First-principles data

## Sr₃VAsO₈ (R3m)
mTASK results
remark: doubtful
direction-averaged hole mass mh (harmonic mean): 2.506 m_0

## MgZnGaAl2 (I4mm)
r2SCAN meta-GGA results
phonon-induced electrical resistivity parallel to the basal plane at room temperature: 7.149 μΩ·cm
phonon-induced electrical resistivity in the c direction at room temperature: 22.12 μΩ·cm
electron-phonon coupling strength λ: 0.412
300 K electron mean free path: 15.75 nm

## Sr₆Cu₂AuBi₃ (Immm)
DFT (PBEsol) results
G_VRH: 21.26 GPa
Young's modulus E in the Hill approximation: 53.55 GPa
ν (Hill average): 0.259
longitudinal sound velocity vl (polycrystalline): 3.100 km/s
speed of sound (shear waves, polycrystal): 1.768 km/s
elastic-constant Debye temperature TD: 188.2 K

## Rb₂SeBr₄ (I4/mmm)
SG4 results
me*: 0.71 m_0

## alpha-Sn (Fd-3m), -1% uniaxial strain along [110]
GFN1-xTB (tight binding) results
volume per atom: 34.3 Å3/atom
expt.: unstrained Sn (Fd-3m): volume = 34.19 Å³/atom (diffraction)

## Hf₄TaW₃Si₄ (I-42m), -1.5% biaxial strain parallel to (001)
DFT-LDA results
remark: doubtful
density of states within about 0.4 eV of the Fermi energy: 0.467 states/eV per atom

## Ta2CO (P3m1)
HSE03 results
calculated band gap Eg: 0.00 eV

## BaIrRhO6 (P312)
HISS results
wavenumber of the lowest-lying optical phonon at the Brillouin zone centre (negative if imaginary): 84.56 1/cm

## La₆Cu₂SiGeSe₁₄ (P3), ε_[1-100] = -2.4%, uniaxial
DFT (PBEsol) results
calculated direct gap Eg,dir: 1.326 eV

## MgZnGe2As4 (I-4)
MACE-MPA-0 (machine-learned potential) results
C44: 31.11 GPa
ν (Hill average): 0.334
longitudinal sound velocity vl (polycrystalline): 4.397 km/s
speed of sound (shear waves, polycrystal): 2.193 km/s
elastic-constant Debye temperature TD: 252.0 K

## CaBiN (Pmmn)
r2SCAN meta-GGA results
remark: without LO-TO splitting
highest optical phonon frequency at Γ: 533 1/cm

## Li₂Au₂TiS₄ (I-42m)
r²SCAN+D3(BJ) results
me*: 0.49 m_0

## Sc₃B₄ (Immm)
r2SCAN meta-GGA results
calculated band gap Eg: 0.00 eV

## Sc₂ZrAgCu₂Al₃ (Amm2)
PET-OMat-S (machine-learned potential) results
K0: 97 GPa

## Sn2Cd2SSe3 (R3m), on the lattice of Sn2Ge2SSe3
AM05 results
remark: doubtful: the gap is so narrow that the bands may be crossed or inverted
calculated direct gap Eg,dir: 0.655 eV

## RuRhPtAl3 (Amm2), -1.5% biaxial strain in the (001) plane
r2SCAN meta-GGA results
calculated band gap Eg: 0.00 eV

## GaAl₅N₆ (P3m1), ε_[0001] = -1%, uniaxial
r2SCAN meta-GGA results
volume per atom: 10.5 Å3/atom

## V4NiPd (P2/m)
SG4 results
density of states within about 0.4 eV of the Fermi energy: 1.060 states/eV per atom
mixing enthalpy with respect to Fmmm V₂Pd and Fmmm V₂Ni: 0.190 meV/atom

## RbBaP (P6₃/mmc)
MACE-MPA-0 (machine-learned potential) results
remark: without LO-TO splitting
highest optical phonon frequency at Γ: 171 1/cm

## Ta₂Li (P2₁/m), at a pressure of 10 GPa
CHGNet 0.3.0 (machine-learned potential) results
remark: doubtful: it relaxed to a cell whose proportions differ from the given one's by over 8%; without LO-TO splitting
highest optical phonon frequency at Γ: 441 1/cm

## PbCd4SeTe4 (R3m)
r2SCAN meta-GGA results
remark: without LO-TO splitting
highest optical phonon frequency at Γ: 171 1/cm

## Cd₂Sn₂SSe₂Te (Pmm2)
DFT (PBEsol) results
density of states within about 0.2 eV of the Fermi energy: 0.213 states/eV per atom

## Ti3Ni2Ga (P4/mmm)
WC results
density of states within about 0.4 eV of the Fermi energy: 1.070 states/eV per atom

## Ca2IrCuC (P4/mmm)
HSE06 hybrid DFT results
volume per atom: 19.9 Å3/atom